DFT results

tetragonal hafnium zirconate [I41/a] / GLLB-SC (remark: doubtful) / hole mass (harmonic mean over directions) 1.761 m_e
tetragonal Ga5PAs4 [I-4], under biaxial strain of +0.75% in the (001) plane / GFN1-xTB (tight binding) / energy relative to the unstrained cell 0.705 meV/atom / mean in-plane stress, positive in tension 0.641 GPa
trigonal BaGaGeH [P3m1], under biaxial strain of +4.5% in the (11-20) plane / DFT-PBE / energy relative to the unstrained cell 22.60 meV/atom / mean in-plane stress, positive in tension 3.373 GPa
Pb3Ge5 [Cm] / PET-OMAD-S (machine-learned potential) (remark: without LO-TO splitting) / highest zone-center phonon frequency 245 cm-1
ScTaO4 [P-4m2], at 5 GPa / PET-OMAD-S+D3(BJ) (machine-learned potential) / volume 10 Å³/atom
cubic Li6NBr3 [Fm-3m], under 4 GPa / DFT-PBE / volume 16 Å³/atom; vs experimental value: Li6NBr3 (Fm-3m) at ambient pressure: volume = 17.59 Å³/atom (diffraction)
trigonal WMoSeTe3 [P3m1], under biaxial strain of -3% in the (0001) plane / HSE06@PBE / theoretical band gap 1.0 eV
trigonal GaAlAs2 [P3m1], under biaxial strain of -2% in the (0001) plane / DFT-PBEsol (remark: without LO-TO splitting) / highest zone-center phonon frequency 368 cm-1
monoclinic Pb2TeSeO6 [Pm] / SevenNet-l3i5 (machine-learned potential) / lowest optical phonon at the zone centre (negative if imaginary) 45.16 cm⁻¹
tetragonal CuGaSi [P4/nmm], (001) plane strained biaxially by -4.5%, remaining dimensions unchanged / DFT-PBE / density of states within about 0.2 eV of the Fermi level 0.243 states/eV per atom / mean in-plane stress, positive in tension -10.54 GPa
monoclinic manganese thiophosphate [C2/m], under biaxial strain of +1.6% in the (001) plane / DFT (LDA) / largest spin moment on one atom 4.197 μB; vs experimental value: unstrained MnPS3 (monoclinic layered, antiferromagnetic, C2/m): ordered moment = 4.43 μB (for Mn, neutron powder diffraction)
rhombohedral InGa3O6 [R3], under biaxial strain of -1.5% in the (0001) plane / DFT (LDA) / strain normal to the (0001) plane 1.330 %
indium oxide chloride, 2D sheet, biaxial strain ε∥ = -1.2% / DFT-HSE06 / ionization energy 8.7 eV
ZrW4Ti3Si8 [Pm] / DFT (LDA) / net magnetic moment 0.0 μB/atom
Rb4CdAsP [R3m] / r²SCAN+D3(BJ) / hole mass (harmonic mean over directions) 2.029 m_e
h-BN [P63/mmc] / DFT (LDA) / elastic constant C33 29.63 GPa / elastic constant C44 4.33 GPa; vs experimental value: C33 = 32 GPa (hexagonal), C44 = 7.7 GPa (hexagonal layered, inelastic x-ray scattering)